LDA run on AuAgTi (I4mm, no. 107), in the TiPtAu lattice finished: magnetization M = 0.00 μB/atom
WC run on cubic perovskite FeBaO3, at 1.5 GPa finished: magnetization M = 0.70 μB/atom; vs measured: FeBaO3 (cubic perovskite, Pm-3m) at ambient pressure: saturation moment per atom = 0.7 μB (powder, in a saturating field, magnetisation)